Computed values

Calculations on L11 CuPt (uniaxial [0001] strain of +4.5%) with r²SCAN yield a cell volume per atom of 13.9 Å³ per atom.
Experimentally, unstrained Au (Fm-3m) has a volume of 16.96 Å³/atom (diffraction). With PBEsol, we obtain for Au [Fm3̄m, #225] (ε_biax = +1% in the (001) plane) a cell volume per atom of 17.0 Å³ per atom.